crystal, symmetry, case, experiment, method, remark, result
Co, Fm3̄m, -, "Co (cubic close-packed (fcc), nanocrystalline, Fm-3m): ordered moment 1.8 μB (film, 21.6 nm, for Co, 300 K, SQUID magnetometry)", WC, -, average DOS within approximately ±0.2 eV of the Fermi level 1.121 states/eV per atom; average electron speed at the Fermi level 3.788 10⁵ m/s; spin polarisation near the Fermi level -69.36 %; largest single-site spin moment (m_max) 1.608 μ_B
cubic perovskite BaRuO3, Pm-3m, -, -, DFT (PBEsol), -, average DOS within approximately ±0.2 eV of the Fermi level 0.710 states/eV per atom; spin polarisation near the Fermi level 3.43 %; largest single-site spin moment (m_max) 0.588 μ_B
AlPN2, P-6m2, -, -, DFT (LDA), -, average DOS within approximately ±0.2 eV of the Fermi level 0.378 states/eV per atom; average electron speed at the Fermi level 5.186 10⁵ m/s
Re2SSe3, P3m1, -, -, PBE+D3(BJ), -, average DOS within approximately ±0.2 eV of the Fermi level 0.703 states/eV per atom
Sn₂CuAu, P3̄m1, +3.6% strain applied along the [0001] axis, -, r2SCAN+D3(BJ), -, average DOS within approximately ±0.2 eV of the Fermi level 0.313 states/eV per atom; average electron speed at the Fermi level 11.89 10⁵ m/s
SnMn₆GeC₂, P4/mmm, +1% strain applied along the [001] axis, -, DFT (PBE), -, average DOS within approximately ±0.2 eV of the Fermi level 0.771 states/eV per atom; spin polarisation near the Fermi level -38.65 %; largest single-site spin moment (m_max) 1.366 μ_B; ΔE vs. the undeformed cell 1.289 meV/atom; uniaxial normal stress (compression negative) 3.441 GPa
GeGa₂Te₄, I4̄m2, 4 GPa, -, DFT (PBEsol), doubtful, average DOS within approximately ±0.2 eV of the Fermi level 0.468 states/eV per atom
TaPtS4, P2/m, -, -, DFT (LDA), -, average DOS within approximately ±0.2 eV of the Fermi level 0.553 states/eV per atom